We ran optPBE-vdW on rhombohedral Fe6Si in No. 166 (ferromagnetic) and found that its net moment is 1.75 μB per atom.

We ran N12 on rock-salt strontia and found that its shear modulus (Hill average) is 59.29 GPa, its Young's modulus (Hill average) is 146.5 GPa, its elastic constant C11 is 176.7 GPa, its elastic constant C44 is 56.72 GPa and its transverse speed of sound in a polycrystal is 3.407 km/s. As measured, it has a shear modulus of 59 GPa (cubic, polycrystal, 293 K), a Young's modulus of 146.9 GPa (240 K, Hill average of single-crystal elastic constants), a C11 of 173 GPa, a C44 of 56 GPa (single crystal, single-crystal ultrasonics) and a transverse speed of sound of 3.43 km/s (rock salt, polycrystal).

We ran rVV10 on monoclinic CH3I in No. 14 (remark: doubtful) and found that its hole mass (harmonic mean over directions) is 1.691 m_e.

When trigonal Co2Pt7 in No. 162 (keeping the Rh2Pt7 lattice) is calculated with LDA (VWN), the net moment is 0.67 μB per atom.